Calculated properties

crystal  symmetry  system  theory  remark  ε(0)  lab value
Mg₂Se₄Sn  I4̄2m  in the unit cell of Mg₂GeSe₄  DFT (PBEsol)  -  8.8  -
BaO₈Se₂Sr  R3̄  -  r2SCAN+D3(BJ)  -  8.9  -
Al₂BGaN₄  I4̄2m  (001) biaxial strain, ε = -3%  DFT (PBEsol)  -  9.3  -
GaIn₅P₆  P4̄m2  -  DFT (PBEsol)  doubtful  14.3  -
NaYSSe  R3m  -  DFT (PBEsol)  -  13.7  -
rhombohedral lanthanum aluminate  R3̄c  [11̄00], [112̄0] shear strain component = +0.75%  r2SCAN meta-GGA  -  26.7  unstrained LaAlO3 (perovskite, R-3c): static permittivity 24 (300 K, length-dependent impedance measurement)
O₄SiSn  I4₁/a  -  DFT (PBEsol)  -  16.9  -
Zn4TaNbN6  C2  -  r2SCAN meta-GGA  -  36.0  -
Fr2CaH4  I4/mmm  -  r2SCAN meta-GGA  -  8.3  -
KAlO2  I-42d  -  r2SCAN+D3(BJ)  -  7.6  -
B₄GaP₄Sb  I4̄  -  DFT (PBEsol)  -  11.7  -
Br₅ClInSr₂Tl  P1  -  DFT (PBEsol)  -  10.4  -
Al₂Cu₂S₂SeTe  P1  -  DFT (PBEsol)  doubtful  10.3  -
BaCl₃ISr  R3m  -  DFT (PBEsol)  -  7.2  -
Bi₂Cu₂O₂SSe  P4mm  -  PBEsol+D3(BJ)  doubtful  44.3  -
AuKSe₂  P4/mbm  (100) biaxial strain, ε = -3%  r2SCAN+D3(BJ)  doubtful  9.4  -
ZnAl2O4 spinel  Fd-3m  -  DFT (PBEsol)  -  9.0  static permittivity 8.5 (spinel, ceramic, at microwave frequency)
F₆PbZn  R3̄  -  DFT (PBEsol)  -  7.6  -
rutile germanium dioxide  P4₂/mnm  [001], [100] shear strain component = +1.8%  DFT (PBEsol)  -  14.1  unstrained GeO2 (P42/mnm): static permittivity 14.5 (single crystal, in the basal plane, infrared reflectance)
BaCaCdSe₃  Cmcm  -  DFT (PBEsol)  -  14.4  -
Sr6Al4As5P3  P1  -  DFT (PBEsol)  doubtful  17.2  -
InNaSTe  Cc  -  DFT (PBEsol)  -  9.5  -
BiBr₆CsLi₂  R3̄  -  r2SCAN meta-GGA  -  9.4  -
Ba₂PbSe₄Sr  P2/m  (001) biaxial strain, ε = +1.5%  DFT (PBEsol)  -  21.7  -
Na2BaSrBi2  P-4m2  -  DFT (PBEsol)  doubtful  11.5  -
half-Heusler TiPtGe  F-43m  +1.5% uniaxial strain along [110], other dimensions held  DFT (PBEsol)  -  24.5  -
GaH₅Sr  P2₁  in the unit cell of BaGaH₅  DFT (PBEsol)  -  16.0  -
BaLi₂S₄Si  I4̄2m  -  DFT (PBEsol)  -  9.0  -
CdCsF₆RbZn  F4̄3m  -  DFT (PBEsol)  -  9.3  -
Na₂Rb₂SeTe  P4mm  -  r2SCAN meta-GGA  -  8.0  -
AgInRuH6  P312  -  DFT (PBEsol)  -  22.7  -
O₈Si₂TaY  I4̄  -  DFT (PBEsol)  -  16.4  -